Calculated properties

Mn2 Pt1 W1 in P4/mmm, #123, ε = +1.6% along [110], all other strain components zero | PBEsol+SOC | magnetic moment: 0.50 μB per atom
F1 Mg1 O4 Ru1 in C2/m, #12 | HSE | magnetic moment: 0.14 μB per atom
As2 Bi1 Gd3 in P-3m1, #164 | rMS-RPBEl | magnetic moment: 3.51 μB per atom
MoPt3 in Pm-3m | TM | magnetic moment: 0.47 μB per atom
Mn1 Ni4 Pt1 in Cmmm, #65, ε = +1.5% along [100], all other strain components zero | r²SCAN | magnetic moment: 1.18 μB per atom
Fe2Pt2Ga in C2/m | DFT-LDA | magnetic moment: 1.06 μB per atom
Al1 Mg1 Mn1 in Pmmm, #47 | optB86b-vdW | magnetic moment: 0.74 μB per atom
MnPb2 in I4/mcm, +4.5% shear strain between [110] and [001] | DFT-LDA | magnetic moment: 0.00 μB per atom
Ba2OsBiO6 in R-3, -0.75% uniaxial strain along [1-100] | r²SCAN (remark: not the ground state) | magnetic moment: 0.30 μB per atom
F3 In1 V1 in Pm-3m, #221, (111) in-plane biaxial strain of -3%, no out-of-plane cell relaxation | PBEsol+U | magnetic moment: 0.00 μB per atom
Ni2SiO4 (dinickel orthosilicate) in Fd-3m, #227, (111)-plane biaxial strain: +1.5% | TPSS | magnetic moment: 0.57 μB per atom
Mn2GaC MAX phase in P63/mmc | MS1 | magnetic moment: 1.19 μB per atom
Cu1 Ga1 Rh1 Ti1 in F-43m, #216, keeping the TiRhCuSn lattice | GGA-PBEsol | magnetic moment: 0.00 μB per atom
wurtzite manganous oxide | r2SCAN+SOC (remark: not the ground state) | magnetic moment: 2.50 μB per atom
Ag2 Au1 Ti1 in Fmmm, #69 | BEEF-vdW | magnetic moment: 0.25 μB per atom
BaSr2Mn2O8 in R3m | r2SCAN+rVV10 | magnetic moment: 0.31 μB per atom
MnPt in Pmma | LDA (VWN) | magnetic moment: 0.00 μB per atom
Mn3Ga2Al in Cmmm, +4.5% shear strain between [010] and [001] | GGA-PBEsol | magnetic moment: 1.18 μB per atom
MnIrCoSi in F-43m, at 12 GPa | PBEsol+SOC | magnetic moment: 1.24 μB per atom
Cu1 Mn1 Zn6 in P4/mmm, #123, (001)-plane biaxial strain: +2% | WC | magnetic moment: 0.39 μB per atom
GdTaO4 in P2/c, +2% biaxial strain in the (001) plane | HSE | magnetic moment: 1.17 μB per atom; vs measured: unstrained GdTaO4 (C2/c): saturation moment per atom = 1.147 μB (powder, saturating magnetisation at 2 K and 9 T)
L12 Fe3Pt | MS-B86bl | magnetic moment: 2.25 μB per atom; vs measured: saturation moment per atom = 2.15 μB
Cl6 K1 Mn1 Sc1 in P312, #149 | HSE | magnetic moment: 0.56 μB per atom
Cs1 Fe1 Ge1 K1 Te4 in I222, #23 | DFT-LDA | magnetic moment: 0.50 μB per atom
Ga3 Mn1 Ru4 in R-3m, #166 | SCAN+rVV10 (remark: not the ground state) | magnetic moment: 0.27 μB per atom
NiZrF6 in R-3 | DFT-LDA | magnetic moment: 0.25 μB per atom
Al1 Cr2 Fe1 in Pmmm, #47, (001)-plane biaxial strain: -1.2% | optB88-vdW+SOC (remark: doubtful: the run may have ended in a false, metastable or unconverged electronic or spin state) | magnetic moment: 0.09 μB per atom
ordered CdMnSe0.5Te1.5 in P3m1, #156 | r²SCAN (remark: not the ground state) | magnetic moment: 1.25 μB per atom
Ag1 Cu1 F6 in R-3, #148, (11-20)-plane biaxial strain: -1.2% | HSE | magnetic moment: 0.00 μB per atom
Mg1 Mn3 Se2 Te2 in P3m1, #156, pressurized to 8 GPa | BLYP+SOC | magnetic moment: 1.13 μB per atom
Ag1 C1 Mn1 Sc2 in P4/mmm, #123, ε = +1.5% along [001], all other strain components zero | r²SCAN | magnetic moment: 0.00 μB per atom
Sc2MnRu3Si4 in C222 | r²SCAN | magnetic moment: 0.27 μB per atom